Simulation summary

formula & symmetry & case & method & result & measured \\
\hline
ordered Mg$_{0.25}$Zn$_{0.75}$Te (11$\bar{2}$0) surface & P3m1, trigonal & thickness t = 4.3 Å & r²SCAN+rVV10 & computed E$_{g}$ 3.22 eV & bulk Mg0.25Zn0.75Te (alloy, F-43m): band gap 2.4 eV (UV-vis-NIR transmittance) \\
Zr$_{3}$Al$_{2}$ & P4$_{2}$/mnm, tetragonal & $\mathrm{Ti_{Zr}}$ defect (site 2 of 3), substituted fraction x = 1/24 & HSE06 & average DOS within approximately ±0.4 eV of the Fermi level 0.741 states/eV per atom & - \\